Computed values

Q: What does PBE give for Br2 P1 Pb2 Rb1 (#187) (+2% equibiaxial strain in (0001), other strain components zero) (remark: without LO-TO splitting)?
A: The highest Γ-point phonon frequency is 183 cm⁻¹.

Q: What does PET-MAD-S 1.6+D3(BJ) (machine-learned potential) give for ordered Sc0.8Ga0.2N (#139) (lattice parameters set to Sc4InN5 values) (remark: without LO-TO splitting)?
A: The highest Γ-point phonon frequency is 657 cm⁻¹.

Task: estimate the PBEsol result for Cu1 Ru3 (#25) (remark: without LO-TO splitting).
Answer: highest Γ-point phonon frequency 258 cm⁻¹

Q: What does SevenNet-0 (machine-learned potential) give for Bi1 O6 Sr2 Ta1 (#38) (remark: without LO-TO splitting)?
A: The highest Γ-point phonon frequency is 803 cm⁻¹.

Q: What does optB88-vdW give for Ti3SSe5 (P3m1) (remark: without LO-TO splitting)?
A: The highest Γ-point phonon frequency is 343 cm⁻¹.

Task: estimate the non-SCC DFTB (tight binding) result for coesite (SiO2) (-4.5% equibiaxial strain in (001), other strain components zero) (remark: without LO-TO splitting).
Answer: highest Γ-point phonon frequency 1369 cm⁻¹
As measured, unstrained SiO2 (rutile (stishovite), P42/mnm) has a highest zone-centre phonon of 967 cm⁻¹ (Raman scattering).

Q: What does LDA give for rutile SnO2 (P42/mnm) (remark: without LO-TO splitting)?
A: The highest Γ-point phonon frequency is 749 cm⁻¹.
In experiments on SnO2 (P42/mnm), the highest zone-centre phonon is 773 cm⁻¹ (rutile (cassiterite), Raman).

Q: What does GFN1-xTB (tight binding) give for In4PAs3 (R3m) (remark: without LO-TO splitting)?
A: The highest Γ-point phonon frequency is 335 cm⁻¹.

Q: What does r2SCAN give for anatase TiO2 (#141) (remark: without LO-TO splitting)?
A: The highest Γ-point phonon frequency is 631 cm⁻¹.
Experiment gives it a highest zone-centre phonon of 639 cm⁻¹ (anatase, powder, Raman).

Task: estimate the GFN1-xTB (tight binding) result for ordered Sn0.125Si0.875C (#156) (remark: without LO-TO splitting).
Answer: highest Γ-point phonon frequency 884 cm⁻¹

Task: estimate the PET-OMAD-S (machine-learned potential) result for Al1 Sb2 Tl1 (#115) (remark: without LO-TO splitting).
Answer: highest Γ-point phonon frequency 292 cm⁻¹

Task: estimate the EAM (force field) result for Fe5 Pt3 (#229) (remark: without LO-TO splitting).
Answer: highest Γ-point phonon frequency 304 cm⁻¹

Q: What does PBEsol give for ordered Hf0.5Ti0.5S2 (#11) (remark: without LO-TO splitting)?
A: The highest Γ-point phonon frequency is 355 cm⁻¹.

Q: What does PBE give for Pb4 S2 Se1 Te1 (#65) (remark: without LO-TO splitting)?
A: The highest Γ-point phonon frequency is 183 cm⁻¹.

Task: estimate the PET-OMat-S (machine-learned potential) result for O9 Re1 W2 (#65) (remark: without LO-TO splitting).
Answer: highest Γ-point phonon frequency 972 cm⁻¹

Task: estimate the PBE result for Cu1 Pb3 Zr5 (#193) (under 2 GPa pressure) (remark: without LO-TO splitting).
Answer: highest Γ-point phonon frequency 230 cm⁻¹